First-principles data

| formula | space group | system | functional | remark | result | expt. |
|---|---|---|---|---|---|---|
| HfGeSi2O8 | C2 | neutral oxygen vacancy (2-fold site), 24-site supercell | GGA-PBE | - | calculated widest DOS gap near the Fermi level E_F 1.155 eV; calculated energy gap between occupied and unoccupied states 0.969 eV | - |
| ordered Ga0.25Sc0.75N | Pmmm | - | HSE06 hybrid DFT | - | calculated widest DOS gap near the Fermi level E_F 1.550 eV; calculated energy gap between occupied and unoccupied states 1.550 eV | - |
| ordered Sn0.75Ge0.25O2 | Pmmm | neutral interstitial hydrogen atom, 24-site supercell | LAK | - | calculated widest DOS gap near the Fermi level E_F 1.959 eV; calculated energy gap between occupied and unoccupied states 0.000 eV | - |
| N-phase sodium niobate | - | - | GGA-PBEsol | - | calculated widest DOS gap near the Fermi level E_F 2.602 eV; calculated energy gap between occupied and unoccupied states 2.602 eV | NaNbO3 (Pbcm): band gap 3.4 eV (photoconductivity) |
| ordered Mg0.6Zn0.4O | R-3m | neutral interstitial lithium atom, 40-site supercell | GGA-PBE | - | calculated widest DOS gap near the Fermi level E_F 2.385 eV; calculated energy gap between occupied and unoccupied states 0.000 eV | - |
| Ga4Al2P5As | Pmm2 | neutral Ga-on-P antisite (site 5 of 5), 48-atom cell | PBE0 | doubtful: the moment doesn't fit the electron count, so bands are partly filled on this k-mesh | calculated widest DOS gap near the Fermi level E_F 0.725 eV; calculated energy gap between occupied and unoccupied states 0.000 eV; cell spin magnetic moment 1 μ_B; maximum local spin moment 0.118 μ_B | - |
| ordered Cd0.75Hg0.25S0.25Te0.5Se0.25 | Cm | neutral selenium vacancy, 32-site supercell | HSE06@PBE | - | calculated widest DOS gap near the Fermi level E_F 1.308 eV; calculated energy gap between occupied and unoccupied states 1.308 eV | - |
| MgZn2O3 | P2_1 | neutral oxygen vacancy (next to 4 Zn), 24-site supercell | GGA-PBEsol | - | calculated widest DOS gap near the Fermi level E_F 1.617 eV; calculated energy gap between occupied and unoccupied states 1.617 eV | MgZn2O3 (alloy, P63mc): band gap 3.99 eV (film, optical transmission) |
| ordered In0.5Al0.5Sb | I-42d | neutral antisite aluminum on the antimony sublattice, 32-site supercell | r2SCAN meta-GGA | - | calculated widest DOS gap near the Fermi level E_F 0.796 eV; calculated energy gap between occupied and unoccupied states 0.000 eV | - |
| MgHfTa2O8 | P2 | - | GGA-PBEsol | - | calculated widest DOS gap near the Fermi level E_F 3.760 eV; calculated energy gap between occupied and unoccupied states 3.760 eV | - |
| W4Se5S3 | Cm | - | HSE03 | - | calculated widest DOS gap near the Fermi level E_F 1.248 eV; calculated energy gap between occupied and unoccupied states 1.248 eV | - |
| NaSrIn3P4 | P-43m | - | HSE06 hybrid DFT | - | calculated widest DOS gap near the Fermi level E_F 0.883 eV; calculated energy gap between occupied and unoccupied states 0.883 eV | - |
| WMoO6 | P21/m | - | rev-vdW-DF2 | - | calculated widest DOS gap near the Fermi level E_F 1.092 eV; calculated energy gap between occupied and unoccupied states 1.092 eV | - |
| RbMgBO3 | P6_3/mmc | silicon atom occupying a boron lattice site, 1 out of 6 | GGA-PBEsol | doubtful | calculated widest DOS gap near the Fermi level E_F 1.475 eV | - |
| LiH2OBr | Cmcm | neutral O interstitial, 40-atom cell | GGA-PBEsol | - | calculated widest DOS gap near the Fermi level E_F 2.789 eV; calculated energy gap between occupied and unoccupied states 2.789 eV | - |
| Mg3CdZn2Se6 | P3m1 | neutral antisite magnesium on the zinc sublattice (site 2 of 2), 36-site supercell | HSE06@PBE | - | calculated widest DOS gap near the Fermi level E_F 2.266 eV; calculated energy gap between occupied and unoccupied states 2.266 eV | - |
| Na2PdC2 | P-3m1 | - | PBE0 | - | calculated widest DOS gap near the Fermi level E_F 2.173 eV; calculated energy gap between occupied and unoccupied states 2.173 eV | smallest direct gap 2.09 eV (powder, diffuse reflectance) |
| ordered In0.5Ga0.5S0.25Se0.75 | P3m1 | neutral selenium vacancy (site 3 of 3), 32-site supercell | HSE06 hybrid DFT | doubtful | calculated widest DOS gap near the Fermi level E_F 0.501 eV | - |
| CaCdBi4O12 | Pm | - | GGA-PBEsol | - | calculated widest DOS gap near the Fermi level E_F 0.360 eV; calculated energy gap between occupied and unoccupied states 0.360 eV | - |
| tetragonal lanthanum oxyfluoride | - | - | HSE06@PBE | - | calculated widest DOS gap near the Fermi level E_F 6.945 eV; calculated energy gap between occupied and unoccupied states 6.945 eV | - |
| Li2PtH4 | I4/mmm | neutral H vacancy, 28-atom cell | HSEsol | - | calculated widest DOS gap near the Fermi level E_F 1.240 eV; calculated energy gap between occupied and unoccupied states 0.929 eV; cell spin magnetic moment 1 μ_B; maximum local spin moment 0.339 μ_B | - |
| KNaSe | F-43m | phosphorus atom occupying a selenium lattice site, 1 out of 8 | HSEsol | - | calculated widest DOS gap near the Fermi level E_F 1.613 eV; calculated energy gap between occupied and unoccupied states 0.000 eV; cell spin magnetic moment 1 μ_B; maximum local spin moment 0.657 μ_B | - |
| WSSe | Cm | - | HSE06@PBE | doubtful: the step to a band edge, which was taken from another method's bands, may not hold here | calculated widest DOS gap near the Fermi level E_F 1.296 eV; calculated energy gap between occupied and unoccupied states 1.296 eV | WSSe (P3m1): optical gap 1.89 eV (film, 1 layer, 4 K, reflectance contrast and photoluminescence) |
| Al3NO3 | R-3m | C substituting for N, 1 in 4 | GGA-PBEsol | - | calculated widest DOS gap near the Fermi level E_F 2.198 eV; calculated energy gap between occupied and unoccupied states 0.000 eV | - |